Cu2ZnSnS4 (space group #82), -4.5% uniaxial deformation along [001], cell otherwise fixed by B1WC => calculated band gap 1.28 eV
delafossite ScCuO2 (space group #166), -3.6% uniaxial deformation along [0001], cell otherwise fixed by r2SCAN => energy relative to the unstrained cell 22.31 meV/atom, uniaxial stress, positive in tension -15.52 GPa
V2CGe (space group #12) by PBEsol => density of states within about 0.2 eV of the Fermi level 0.860 states/eV per atom, mean Fermi velocity 3.192 10⁵ m/s, Drude plasma energy (mean over directions) 5.170 eV, resistivity times mean free path, ρλ (mean over directions) 7.578 10⁻¹⁶ Ω m², energy relative to the P63/mmc structure 85.21 meV/atom
ScHfZr2 (space group #123) by PBEsol (remark: without LO-TO splitting) => highest zone-center phonon 196 cm-1
Zn3CdSSe2Te (space group #1), +1.6% uniaxial deformation along [001], cell otherwise fixed by r2SCAN => lowest optical phonon at the zone centre (negative if imaginary) 60.54 cm⁻¹, mean electronic relative permittivity 6.637, long-wavelength refractive index (mean over directions) 2.576
Mg2BiSbO6 (space group R-3) by HSE06 => lowest optical phonon at the zone centre (negative if imaginary) 102.7 cm⁻¹
chalcopyrite ZnSnP2 (space group I-42d), +2% biaxial strain in the (001) plane by SCAN+rVV10 => calculated band gap 0.94 eV [measured: unstrained ZnSnP2 (I-42d): band gap = 1.45 eV (298 K)]
Hg5S2SeTe2 (space group #160) by PET-OMat-S (machine-learned potential) => formation energy -0.12 eV/atom
InSbO4 (space group #63) by MACE-MPA-0 (machine-learned potential) (remark: without LO-TO splitting) => highest zone-center phonon 754 cm-1
Sn3PbSi (space group #160) by SevenNet-l3i5 (machine-learned potential) => shear modulus (Hill average) 8.95 GPa, Young's modulus (Hill average) 24.74 GPa, elastic constant C11 45.27 GPa, elastic constant C12 26.44 GPa, elastic constant C13 29.23 GPa, elastic constant C33 56.93 GPa
Al3GaP2As2 (space group #38) by PBEsol => volume 21.6 Å³/atom
As2Se3 (space group P-3m1), +1.6% biaxial strain in the (0001) plane by rVV10 (remark: without LO-TO splitting) => highest zone-center phonon 226 cm-1
chalcopyrite CuInS2 by TASK => calculated smallest direct gap 0.868 eV [measured: band gap = 1.55 eV (chalcopyrite, single crystal, optical absorption)]
Hf4AgZnN2 (space group #187) by PBEsol => volume 15.5 Å³/atom
Y2VIr3 (space group #166) by PET-OMat-S (machine-learned potential) (remark: without LO-TO splitting) => highest zone-center phonon 246 cm-1
HfRh2Zn (space group Fm-3m) by PET-OMat-S (machine-learned potential) (remark: without LO-TO splitting) => highest zone-center phonon 181 cm-1
Dy4Pt4BiSb3 (space group P-43m) by PBEsol => volume 23.6 Å³/atom
In2Al2N3P (space group #8), uniaxial strain ε = +0.5% along [001] by HSE03 => calculated smallest direct gap 0.366 eV, energy relative to the unstrained cell 0.203 meV/atom, uniaxial stress, positive in tension 0.876 GPa
Mn3CdN (space group #221) by PET-OMat-S (machine-learned potential) (remark: not the ground state) => bulk modulus 110 GPa
ZrPtNiGa (space group #187) by HSE06 => volume 15.9 Å³/atom
Ag2Zn (space group #139), +2.4% (100) biaxial strain, out-of-plane dimension fixed by optB88-vdW (remark: doubtful: the differences between the cells may be largely numerical noise or rounding) => lowest optical phonon at the zone centre (negative if imaginary) 68.91 cm⁻¹
LiCdAlS3 (space group #8) by PBEsol => volume 21.1 Å³/atom
La2Ba2S3OCl2 (space group #6) by MACE-MPA-0 (machine-learned potential) (remark: without LO-TO splitting) => highest zone-center phonon 393 cm-1
tetragonal SrRuO3 (space group #140) by PBEsol => lowest optical phonon at the zone centre (negative if imaginary) -69.60 cm⁻¹
SrZn2F6 (space group C2/m), +2.4% biaxial strain in the (001) plane by PBEsol (remark: without LO-TO splitting) => highest zone-center phonon 461 cm-1
BiSeI (space group #186) by vdW-DF-cx => lowest optical phonon at the zone centre (negative if imaginary) 21.75 cm⁻¹
Fr2MgTe2 (space group Ibam) by PET-MAD-S 1.6 (machine-learned potential) => formation energy -1.20 eV/atom
hcp Ni (space group #194) by BLYP (remark: without LO-TO splitting) => highest zone-center phonon 254 cm-1
RuSi (space group #63) by HSE06 => density of states within about 0.2 eV of the Fermi level 0.403 states/eV per atom, mean Fermi velocity 5.802 10⁵ m/s
LaInOTe2 (space group Pca21), on the lattice of LaGaOTe2 by PBEsol => mean distance to the nearest neighbour 2.597 Å, mean distance from the In site to its 4 nearest neighbours 2.839 Å
SrTiN2 (space group R-3m), on the lattice of SrHfN2 by PBEsol+DMFT => largest lasting moment of a d shell in the paramagnet 0.022 μB, largest instantaneous moment of a d shell 1.312 μB
ordered Sc0.5In0.5N (space group #47) by LAK (remark: doubtful: it includes the strain energy of another functional's geometry) => formation energy -1.01 eV/atom